Computed values

At the LDA level, AlB2N2P (space group Cm) shows a shear modulus (VRH average) of 58.87 GPa, a polycrystalline Young's modulus (Hill) of 144.9 GPa, a VRH Poisson's ratio of 0.230, a speed of sound (longitudinal, polycrystalline) of 8.214 km/s and an aggregate shear-wave velocity V_S of 4.862 km/s.

According to MACE-MPA-0+D3(BJ) (machine-learned potential), Y2In2AlN5 (space group R-3m) has a shear modulus (VRH average) of 86.18 GPa, a polycrystalline Young's modulus (Hill) of 221.6 GPa, a C11 of 290.3 GPa, a C12 of 138.0 GPa, a C13 of 87.41 GPa and a C33 of 343.5 GPa.

According to LDA, ordered Sn0.3Ge0.3Si0.4 (space group Imm2) has a shear modulus (VRH average) of 44.16 GPa, a polycrystalline Young's modulus (Hill) of 109.3 GPa, a VRH Poisson's ratio of 0.238, a Vickers hardness predicted by an empirical model of 6.668 GPa, a speed of sound (longitudinal, polycrystalline) of 5.184 km/s and an aggregate shear-wave velocity V_S of 3.039 km/s.

According to MACE-MPA-0 (machine-learned potential), Pt3Al (space group Pm-3m) (on the lattice of Pt3Ga) has a shear modulus (VRH average) of 79.95 GPa, a polycrystalline Young's modulus (Hill) of 213.2 GPa, a C11 of 283.6 GPa, a C12 of 177.8 GPa, a C44 of 105.5 GPa and a VRH Poisson's ratio of 0.333.

According to PET-OMat-S (machine-learned potential), BaAg3Ga4 (space group P4/mmm) has a shear modulus (VRH average) of 14.37 GPa, a polycrystalline Young's modulus (Hill) of 39.34 GPa, a C11 of 85.70 GPa, a C12 of 26.95 GPa, a C13 of 35.35 GPa and a C33 of 83.60 GPa.

According to MACE-MPA-0 (machine-learned potential), YSc2Ga2N5 (space group R-3m) has a shear modulus (VRH average) of 82.48 GPa, a polycrystalline Young's modulus (Hill) of 215.0 GPa, a C11 of 331.7 GPa, a C12 of 129.9 GPa, a C13 of 91.26 GPa and a C33 of 351.0 GPa.

At the rev-vdW-DF2 level, boron nitride (space group Fm-3m) shows a shear modulus (VRH average) of 319.0 GPa, a polycrystalline Young's modulus (Hill) of 749.1 GPa and an E − E(P63/mmc) of 1738 meV/atom. In experiments on BN (cubic (c-BN), F-43m), the shear modulus is 405 GPa. In experiments on BN (phase not stated), the Young's modulus is 85.91 GPa (ceramic, 296 K, hot-pressed, parallel orientation).

According to PBE, RuGe (space group P213) (constrained to the RuSi lattice) has a shear modulus (VRH average) of 113.6 GPa, a polycrystalline Young's modulus (Hill) of 300.8 GPa, a C11 of 398.0 GPa, a C12 of 226.9 GPa and a C44 of 137.4 GPa.

According to PBE, cassiterite (tin dioxide) (relaxed from the rutile structure) has a shear modulus (VRH average) of 84.16 GPa, a polycrystalline Young's modulus (Hill) of 217.1 GPa, a C11 of 209.2 GPa, a C12 of 140.4 GPa, a C13 of 128.0 GPa and a C33 of 377.1 GPa. In experiments on it, the shear modulus is 98 GPa (polycrystal, ultrasonic), the Young's modulus is 233 GPa, the C11 is 261.7 GPa (cassiterite (rutile structure), 298 K), the C12 is 177.2 GPa (single crystal), the C13 is 155.5 GPa (cassiterite (rutile structure), 298 K) and the C33 is 449.6 GPa (single crystal).

According to SevenNet-l3i5 (machine-learned potential), HfMo2N3 (space group P63/mmc) has a shear modulus (VRH average) of 92.85 GPa, a polycrystalline Young's modulus (Hill) of 238.4 GPa and a ΔE relative to the P-3m1 configuration of -7.160 meV/atom.

According to PBEsol, ordered Sc0.5Al0.5N (space group P4/mmm) has a shear modulus (VRH average) of 178.1 GPa, a polycrystalline Young's modulus (Hill) of 423.3 GPa, a C11 of 487.7 GPa, a C12 of 63.88 GPa and a C13 of 133.1 GPa.

At the PET-OMat-S (machine-learned potential) level, FeCoPtNi (space group Pmmm) shows a shear modulus (VRH average) of 96.28 GPa and a polycrystalline Young's modulus (Hill) of 244.8 GPa.

According to rigid-ion Morse (force field), Ba4ZrSn3O12 (space group Im-3m) has a shear modulus (VRH average) of 94.88 GPa, a polycrystalline Young's modulus (Hill) of 237.6 GPa, a C11 of 289.2 GPa, a C12 of 95.17 GPa, a C44 of 93.49 GPa and a VRH Poisson's ratio of 0.252.

At the PBE level, B1 indium nitride shows a shear modulus (VRH average) of 95.06 GPa, a polycrystalline Young's modulus (Hill) of 238.3 GPa, a C11 of 251.7 GPa, a C12 of 115.8 GPa, a C44 of 119.0 GPa and a VRH Poisson's ratio of 0.254.

According to MACE-MPA-0 (machine-learned potential), Fe2Co3Pt (space group Cmmm) has a shear modulus (VRH average) of 50.56 GPa, a polycrystalline Young's modulus (Hill) of 140.2 GPa, a VRH Poisson's ratio of 0.386, a speed of sound (longitudinal, polycrystalline) of 5.025 km/s, an aggregate shear-wave velocity V_S of 2.165 km/s and an elastic Debye temperature θ_D of 314.6 K.

According to SevenNet-0+D3(BJ) (machine-learned potential), Zn4Si3GeN8 (space group P1) has a shear modulus (VRH average) of 98.98 GPa, a polycrystalline Young's modulus (Hill) of 254.3 GPa, a VRH Poisson's ratio of 0.285, a speed of sound (longitudinal, polycrystalline) of 7.962 km/s, an aggregate shear-wave velocity V_S of 4.368 km/s and an elastic Debye temperature θ_D of 659.8 K.

At the PBE+D3(BJ) level, 2H-tin disulfide (space group P-3m1) shows a shear modulus (VRH average) of 23.55 GPa, a polycrystalline Young's modulus (Hill) of 58.14 GPa and an E − E(Fd-3m) of -5.20 meV/atom.

At the PBE level, half-Heusler ZrNiSn (space group F-43m) shows a shear modulus (VRH average) of 73.69 GPa, a polycrystalline Young's modulus (Hill) of 185.0 GPa, a C11 of 237.9 GPa, a C12 of 70.11 GPa and a C44 of 67.57 GPa. When it is measured, the shear modulus is 75.1 GPa (half-Heusler, isotropic polycrystal, printed as c44, RUS) and the Young's modulus is 214 GPa (half-Heusler, polycrystal, RUS).

At the Buckingham (force field) level, anatase TiO2 (space group I41/amd) shows a shear modulus (VRH average) of 58.64 GPa, a polycrystalline Young's modulus (Hill) of 158.4 GPa and an E − E(C2/m) of -53.23 meV/atom. Experiment gives TiO2 (phase not stated) a shear modulus of 111.5 GPa (ceramic, pore-free) and a Young's modulus of 287 GPa (single crystal).

According to PET-OMat-S (machine-learned potential), Pd2NCl (space group P-4m2) (constrained to the Pt2NCl lattice) has a shear modulus (VRH average) of 16.76 GPa, a polycrystalline Young's modulus (Hill) of 47.46 GPa, a C11 of 143.7 GPa, a C12 of 38.31 GPa, a C13 of 79.21 GPa and a C33 of 197.9 GPa.

At the PET-OMat-S+D3(BJ) (machine-learned potential) level, CdI2-type magnesium bromide shows a shear modulus (VRH average) of 12.44 GPa, a polycrystalline Young's modulus (Hill) of 32.12 GPa, a C11 of 67.00 GPa, a C12 of 19.59 GPa, a C13 of 9.84 GPa and a C33 of 33.86 GPa.

According to PET-MAD-S 1.6 (machine-learned potential), NaLi2F3 (space group P2/m) has a shear modulus (VRH average) of 39.50 GPa and a polycrystalline Young's modulus (Hill) of 98.07 GPa.

According to MACE-MPA-0 (machine-learned potential), Fe2Co21B6 (space group Fm-3m) has a shear modulus (VRH average) of 110.0 GPa, a polycrystalline Young's modulus (Hill) of 284.0 GPa, a C11 of 357.1 GPa, a C12 of 161.4 GPa, a C44 of 118.9 GPa and a VRH Poisson's ratio of 0.291.

According to PBEsol, GaAl3As3Bi (space group R3m) has a shear modulus (VRH average) of 31.25 GPa, a polycrystalline Young's modulus (Hill) of 80.05 GPa, a C11 of 107.1 GPa, a C12 of 42.33 GPa, a C13 of 32.12 GPa and a C33 of 120.8 GPa.

At the PET-MAD-S 1.6 (machine-learned potential) level, ordered PbS0.5Se0.25Te0.25 (space group P2/m) shows a shear modulus (VRH average) of 23.50 GPa, a polycrystalline Young's modulus (Hill) of 60.71 GPa, a VRH Poisson's ratio of 0.291, a speed of sound (longitudinal, polycrystalline) of 3.212 km/s, an aggregate shear-wave velocity V_S of 1.743 km/s and an elastic Debye temperature θ_D of 187.4 K.

According to PET-MAD-S 1.6 (machine-learned potential), Li6CSe (space group P-6m2) has a shear modulus (VRH average) of 18.37 GPa, a polycrystalline Young's modulus (Hill) of 46.99 GPa, a C11 of 64.20 GPa, a C12 of 38.54 GPa, a C13 of 4.93 GPa and a C33 of 93.28 GPa.

At the EAM (force field) level, Co2AgCu2 (space group R-3m) shows a shear modulus (VRH average) of 36.46 GPa, a polycrystalline Young's modulus (Hill) of 99.97 GPa, a C11 of 189.2 GPa, a C12 of 100.7 GPa, a C13 of 86.49 GPa and a C33 of 237.6 GPa.

At the MEAM (force field) level, CoCu3 (space group Pmmm) shows a shear modulus (VRH average) of 58.50 GPa, a polycrystalline Young's modulus (Hill) of 156.2 GPa, a VRH Poisson's ratio of 0.335, a speed of sound (longitudinal, polycrystalline) of 5.179 km/s, an aggregate shear-wave velocity V_S of 2.578 km/s and an elastic Debye temperature θ_D of 378.6 K.

At the Stillinger-Weber (force field) level, 6H-zinc sulfide (space group P63mc) (initial symmetry P63mc, configuration 1) shows a shear modulus (VRH average) of 22.22 GPa, a polycrystalline Young's modulus (Hill) of 60.99 GPa, a C11 of 111.0 GPa, a C12 of 65.17 GPa, a C13 of 63.28 GPa and a C33 of 111.5 GPa. Experimentally, ZnS (cubic, F-43m) has a shear modulus of 33 GPa (293 K, polycrystal average from single-crystal data). Experimentally, ZnS (phase not stated) has a Young's modulus of 74 GPa.

At the MACE-MPA-0+D3(BJ) (machine-learned potential) level, Y2GaAl3N6 (space group Cm) shows a shear modulus (VRH average) of 54.90 GPa, a polycrystalline Young's modulus (Hill) of 146.9 GPa, a VRH Poisson's ratio of 0.338, a speed of sound (longitudinal, polycrystalline) of 7.090 km/s, an aggregate shear-wave velocity V_S of 3.509 km/s and an elastic Debye temperature θ_D of 501.3 K.

At the PET-OMAD-S (machine-learned potential) level, ordered Sc0.8Al0.2N (space group R-3m) shows a shear modulus (VRH average) of 154.5 GPa, a polycrystalline Young's modulus (Hill) of 371.6 GPa, a C11 of 427.8 GPa, a C12 of 104.5 GPa, a C13 of 93.50 GPa and a C33 of 437.4 GPa.

At the PET-OMat-S+D3(BJ) (machine-learned potential) level, ordered Sc0.6In0.4N (space group R-3m) shows a shear modulus (VRH average) of 114.4 GPa, a polycrystalline Young's modulus (Hill) of 285.1 GPa, a C11 of 372.2 GPa, a C12 of 108.2 GPa, a C13 of 96.12 GPa and a C33 of 339.1 GPa.